Simulation summary

trigonal Cu2FI (P3m1); SevenNet-0 (machine-learned potential) (remark: doubtful: it relaxed to a cell whose proportions differ from the given one's by over 8%); volume 18.5 Å³ per atom
CaF2-type CoSi2; LDA; volume 12.3 Å³ per atom [observed: volume 12.87 Å³/atom (diffraction)]
rhombohedral Au2NiSn3 (R-3c); PBE; volume 21.6 Å³ per atom
NaCl-type SnSe; r2SCAN; volume 27.3 Å³ per atom [observed: volume 27.27 Å³/atom (diffraction)]
hexagonal CoAg (P-6m2), spins ferromagnetic; revPBE; volume 15.0 Å³ per atom
orthorhombic Cu2GeSe3; PBEsol; volume 21.1 Å³ per atom [observed: Cu2GeSe3 (Cc): volume 21.48 Å³/atom (293 K, diffraction)]
rhombohedral Sc3AlN4 (R-3m); PET-MAD-S 1.6+D3(BJ) (machine-learned potential); volume 10.4 Å³ per atom
Na2MgSn (P63/mmc), -1.5% biaxial strain in the (0001) plane; PBEsol; volume 26.5 Å³ per atom [observed: unstrained Na2MgSn (P63/mmc): volume 27.85 Å³/atom (293 K, diffraction)]
ZrWO4 (P2/c); CHGNet 0.3.0 (machine-learned potential); volume 14.4 Å³ per atom
trigonal Sc2AlN3 (P-3m1), at 3 GPa; PBE; volume 10.4 Å³ per atom
3R-CuInO2, +1% biaxial strain in the (10-10) plane; r2SCAN; volume 13.9 Å³ per atom [observed: unstrained CuInO2 (R-3m): volume 13.60 Å³/atom (diffraction)]
orthorhombic NiCo3Si8 (Cmmm), +1.6% biaxial strain in the (010) plane; PBE; volume 13.1 Å³ per atom